Simulation summary

Q: What does HSE06 give for titanium dioxide(B) (+0.5% strain applied along the [100] axis)?
A: The calculated E_g^dir is 4.540 eV.
As measured, unstrained TiO2 (anatase, I41/amd) has a smallest direct gap of 3.5 eV.

Q: What does HSE06 give for CdTiO3 (cadmium titanate) (space group #140)?
A: The calculated band gap is 3.25 eV.
Measurements on CdTiO3 (phase not stated) find a band gap of 2.8 eV.

Task: estimate the PBEsol result for BaCuPSe4 (space group I-4).
Answer: electron band mass 1.25 m₀

Q: What does PBEsol give for Pt4Pd3Co2 (space group #12)?
A: The net magnetization is 0.69 μB/atom.

Q: What does AM05 give for In3MgFe (space group #221) (remark: not the ground state; doubtful: it includes the strain energy of another functional's geometry)?
A: The ΔE_f is 0.23 eV per atom.

Task: estimate the rev-vdW-DF2 result for InHCl2 (space group #11) (remark: doubtful).
Answer: a 4.331 Å

Task: estimate the r2SCAN result for MnMg4Se4Te (space group #82).
Answer: volume per atom 27.4 Å³/atom

Task: estimate the MACE-MPA-0 (machine-learned potential) result for Ni2CaGeSi (space group #129) (constrained to the CaPt2GeSi lattice).
Answer: C44 33.08 GPa, ν_H 0.242, longitudinal wave speed c_L in a polycrystal 4.308 km/s, isotropic aggregate V_S 2.514 km/s and θ_D from the mean sound velocity 313.9 K

Q: What does PBEsol give for Zr2FeNi9 (space group P4/mmm)?
A: The near-Fermi-level density of states (DOS, window half-width ≈ 0.4 eV) is 0.529 states/eV per atom, the spin polarization near E_F is -22.79 % and the largest local spin magnetic moment μ_spin is 3.051 μ_B.

Q: What does r2SCAN give for CrVTi (space group #74)?
A: The near-Fermi-level density of states (DOS, window half-width ≈ 0.2 eV) is 0.906 states/eV per atom, the G_Hill is 57.12 GPa, the VRH-averaged elastic modulus E is 154.3 GPa, the ν_H is 0.350, the longitudinal wave speed c_L in a polycrystal is 6.452 km/s and the isotropic aggregate V_S is 3.097 km/s.

Q: What does SOGGA give for ordered CdSnP0.5Sb1.5 (space group #5) (biaxial ε_∥ = +2.4%, (001) plane)?
A: The volume per atom is 32.0 Å³/atom.

Task: estimate the PBEsol result for Al2Ru2Ce2C (space group #12).
Answer: ⟨d⟩ from the Ce site to its 2 NNs 2.685 Å

Q: What does r2SCAN give for Cu3Pt2 (space group #166)?
A: The volume per atom is 13.3 Å³/atom.

Q: What does HSE06 give for ordered Mg0.4Hg0.6Se0.2S0.2Te0.6 (space group #20)?
A: The calculated E_g^dir is 1.027 eV and the hole eff. mass (directional harmonic avg.) is 0.264 m₀.

Task: estimate the PBEsol result for CuSnBiSb (space group Pm).
Answer: ΔE_f 0.19 eV per atom

Q: What does PET-OMat-S (machine-learned potential) give for RhPrSi (space group #129)?
A: The C44 is 43.30 GPa, the ν_H is 0.199, the longitudinal wave speed c_L in a polycrystal is 3.908 km/s, the isotropic aggregate V_S is 2.395 km/s and the θ_D from the mean sound velocity is 286.1 K.

Task: estimate the r²SCAN+rVV10 result for CuNi2S6 (space group #12).
Answer: ΔE_f -0.33 eV per atom

Task: estimate the PBEsol result for wurtzite-stannite copper zinc germanium selenide (constrained to the Cu2ZnSiSe4 lattice).
Answer: optical reflectivity at a wavelength of 589 nm 31.80 %, refractive index n (λ = 589 nm) 3.350, k (589 nm) 0.853, refractive index n (λ = 193 nm) 1.981 and k (193 nm) 2.250

Task: estimate the r²SCAN+D3(BJ) result for TiSn2S3Se3 (space group R3) (+2% uniaxial strain along [11-20], other dimensions held).
Answer: energy difference ΔE with respect to the unstrained lattice 3.048 meV/atom and uniaxial tensile stress (negative in compression) 2.159 GPa

Task: estimate the rev-vdW-DF2 result for TiSe2 (titanium diselenide) (space group #166) (pressure: 2 GPa).
Answer: calculated band gap 0.00 eV
As measured, TiSe2 (P-3m1) at ambient pressure has a band gap of 0.07 eV.

Task: estimate the LDA result for InWOI4 (space group #12).
Answer: calculated band gap 0.00 eV

Task: estimate the PET-OMat-S (machine-learned potential) result for Zn2GeSiAs4 (space group P1).
Answer: bulk modulus K 59 GPa

Task: estimate the GFN1-xTB (tight binding) result for B6As5Sb (space group #6) (biaxial ε_∥ = -3%, (100) plane).
Answer: calculated band gap 0.57 eV

Task: estimate the v2-sregTM result for AuUCsTe3 (space group #63).
Answer: net magnetization 0.33 μB/atom